DFT results

| compound | symmetry | system | method | remark | net moment [μB/atom] | expt. |
|---|---|---|---|---|---|---|
| ReFe3N | Pm-3m | - | DFT-LDA | - | 0.64 | - |
| γ-sodium ferrite | - | - | PBE+U | - | 0.00 | NaFeO2 (R-3m): saturation moment per atom = 1.25 μB (in a saturating field, pulsed-field magnetization to 25 T) |
| GdYbAl2O6 | P-3m1 | at 10 GPa | HSE06 hybrid DFT | 4f moments left out | 0.70 | - |
| MnGa4 | Im-3m | +3% uniaxial strain along [111] | rSCAN | - | 0.00 | - |
| NdPt5 | P6/mmm | - | r2SCAN meta-GGA | doubtful: the cell isn't fully relaxed | 0.55 | - |
| Mo4GaSe8 | No. 216 | - | DFT (PBEsol) | - | 0.06 | - |
| Sr2CoMoO6 | No. 225 | at 2 GPa | DFT (PBEsol) | doubtful | 0.30 | - |
| V2CN | No. 164 | - | DFT (PBEsol) | - | 0.11 | - |
| RuCo | No. 166 | +1.8% shear strain between [11-20] and [1-100] | WC | not the ground state | 0.41 | - |
| Sr2CoTeO6 | P21/c | - | PBE+U | - | 0.00 | - |
| MnNiF4 | No. 65 | +2.25% biaxial strain in the (100) plane | DFT (PBEsol) | - | 0.50 | - |
| CoAgNi | P3m1 | -2.25% uniaxial strain along [0001], other dimensions held | r2SCAN meta-GGA | doubtful | 0.00 | - |
| CuCrSnS4 | No. 74 | +3% shear strain between [100] and [001] | DFT (PBEsol) | - | 0.00 | - |
| MnFe2Pt | No. 25 | +3% uniaxial strain along [010] | DFT-LDA | - | 2.29 | - |
| nickelous oxide | - | isolated sheet | revPBE | - | 0.62 | - |
| WVO4 | No. 187 | - | DFT-LDA | - | 0.08 | - |